{"compound": "CsCl-type HfRh", "experimental value": "HfRh (phase not stated): Debye temperature = 270 K (calorimetric, annealed 3 h at 1600 °C, low-temperature specific heat)", "method": "PBE", "sound velocity, longitudinal [km/s]": 3.97, "v_T [km/s]": 1.35, "Debye temperature θ_D [K]": 167}
{"compound": "MgAl2O4 spinel", "space_group": "No. 227", "experimental value": "longitudinal speed of sound = 9700 m/s (spinel, average value), transverse speed of sound = 5.65 km/s (spinel), Debye temperature = 863 K (298 K, from elastic constants)", "method": "r2SCAN", "sound velocity, longitudinal [km/s]": 9.84, "v_T [km/s]": 5.48, "Debye temperature θ_D [K]": 848}
{"compound": "rock-salt VN", "space_group": "Fm-3m", "experimental value": "Debye temperature = 527 K (NaCl type, 298 K, diffraction, X-ray Debye-Waller factors)", "method": "PBE+D3", "sound velocity, longitudinal [km/s]": 9.40, "v_T [km/s]": 5.15, "Debye temperature θ_D [K]": 829}
{"compound": "hcp Sc", "space_group": "No. 194", "experimental value": "longitudinal speed of sound = 5.57 km/s (polycrystal, transducer transit time), transverse speed of sound = 3.07 km/s (polycrystal, transducer transit time), Debye temperature = 360 K (low-temperature value)", "method": "BEEF-vdW", "sound velocity, longitudinal [km/s]": 5.54, "v_T [km/s]": 3.14, "Debye temperature θ_D [K]": 357}
{"compound": "Ti2GeC MAX phase", "space_group": "No. 194", "experimental value": "Debye temperature = 625 K (211 MAX phase, calorimetric)", "method": "optB86b-vdW", "sound velocity, longitudinal [km/s]": 7.40, "v_T [km/s]": 4.42, "Debye temperature θ_D [K]": 615}
{"compound": "spinel MnCr2S4", "space_group": "No. 227", "method": "SCAN", "sound velocity, longitudinal [km/s]": 6.11, "v_T [km/s]": 3.19, "Debye temperature θ_D [K]": 402}
{"compound": "rock-salt PbTe", "space_group": "No. 225", "experimental value": "longitudinal speed of sound = 2.9 km/s (NaCl type), transverse speed of sound = 1.6 km/s (NaCl type), Debye temperature = 168 K (rocksalt, single crystal, calorimetric, thermal relaxation calorimetry)", "method": "LDA", "sound velocity, longitudinal [km/s]": 3.21, "v_T [km/s]": 1.85, "Debye temperature θ_D [K]": 181}
{"compound": "GdRh2Si2", "space_group": "No. 139", "method": "revPBE+D3", "sound velocity, longitudinal [km/s]": 5.93, "v_T [km/s]": 3.44, "Debye temperature θ_D [K]": 451}